Calculated properties

Measurements on MgTe (P63mc) find a volume of 33.00 Å³/atom (diffraction). Within PBEsol, wurtzite MgTe [P63mc] is found to have a volume of 33.4 Å³ per atom. Within r2SCAN, SnSiGe2 [R3m] (+2% biaxial strain in the (10-10) plane) is found to have a density of states within about 0.2 eV of the Fermi level of 0.034 states/eV per atom. TiMoN$_2$ (titanium molybdenum nitride) [P-6m2] was studied in PBE, where its density of states within about 0.2 eV of the Fermi level equals 0.342 states/eV per atom and its mean Fermi velocity equals 2.084 10⁵ m/s. Within PBEsol, the In-Pb compound In$_2$Pb [Fm-3m] is found to have a mean Fermi velocity of 7.617 10⁵ m/s, an elastic constant C11 of 36.97 GPa, an elastic constant C12 of 36.90 GPa, an elastic constant C44 of 1.72 GPa, a Drude plasma energy (mean over directions) of 4.766 eV and a resistivity times mean free path, ρλ (mean over directions) of 21.77 10⁻¹⁶ Ω m².